Simulation summary

MgTiSb₂O₈ (space group No. 35) / r2SCAN / total magnetic moment per atom 0.0 Bohr magnetons per atom
KTl₃Cu₄O₄ (space group No. 8) / r²SCAN+U / calculated direct band gap 1.46 eV
Mo₃Re₂C₄ (space group No. 160), spin-orbit: if heavy / Ziman's formula (on r²SCAN's electron-phonon coupling, with PBEsol's spin-orbit correction) / temperature coefficient of the phonon-limited resistivity at 300 K 0.429 % per K
Ba₅C₂₄F₈ (space group No. 143) / r²SCAN, for the best-conducting or the mean polarisation (remark: above a zero of ε1 at 1.65 eV that is too damped to count) / Epl of the lowest plasmon mode (best-conducting or average polarization) 20.21 eV
lithium metasilicate (Li₂SiO₃) (space group No. 36) / r2SCAN / B0 82 GPa
Cs2NiAs2 (space group Cmcm) / r2SCAN / formation energy from the elements -0.5 eV per atom
Fe4CoNi (space group P-3m1) / r2SCAN / D_calc 8.20 g/cc / energy relative to the most stable decomposition products 28 meV/atom / cohesive energy per atom 4.77 eV per atom / DOS at the Fermi level 0.64 per eV per atom
HoOs3IrP12 (space group R-3), temperature: 300 / Boltzmann equation in r²SCAN / mean relative phonon linewidth at 300 K (r2SCAN) 2.3 % / r2SCAN BTE coherent share of κ_lat at 300 K 5.69 %
AcTiO₃ (space group No. 62), (101)-oriented surface / r2SCAN / work function φ 2.3 eV
TlPbF₃ (space group No. 221), (210)-oriented surface, another cut / r²SCAN+rVV10 (remark: perhaps lowered by a distortion) / E_surf 0.0 J/m^2
FeGaAl₂O₆ (space group No. 146) / r²SCAN+U / formation energy from the elements -2.6 eV per atom
germanium disulfide (GeS₂) (space group No. 65) / r²SCAN+rVV10 / formation energy from the elements -0.4 eV per atom [expt.: GeS2 (phase not stated): formation enthalpy -125.4 kJ/mol (298 K)]
Sn₁₇Te₇S₂₄Cl₂₀ (space group No. 1) / HSE06 / calculated band-gap energy 0.3 eV
Li₂Cu₅Be₆ (space group No. 166) / r2SCAN / D_calc 4.88 g/cc / energy relative to the most stable decomposition products 57 meV/atom / cohesive energy per atom 3.55 eV per atom / DOS at the Fermi level 0.25 per eV per atom
ErSCl (space group No. 59) / r²SCAN+rVV10 / BTE-calculated LTC along the a axis at 300 K using r2SCAN 8.56 W m-1 K-1 / b-axis lattice thermal conductivity at 300 K from the Boltzmann transport equation with r2SCAN 7.15 W m-1 K-1 / c-axis lattice thermal conductivity at 300 K from the Boltzmann transport equation with r2SCAN 0.91 W m-1 K-1 / phonon mean-free-path at a normalised accumulated thermal conductivity of 0.5 at 300 K (Peierls–Boltzmann equation, r²SCAN) 34.7 nm / isotopically pure average lattice thermal conductivity at 300 K (r2SCAN, BTE) 5.62 W m-1 K-1 / four-phonon scattering fraction for heat-carrying modes at 300 K from the Boltzmann transport equation with r2SCAN 19.0 %
LuTaO4 (space group I41md) / HSE06 / cell volume per atom 13 Å³ per atom [expt.: LuTaO4 (P2/c): volume 11.92 Å³/atom (diffraction)]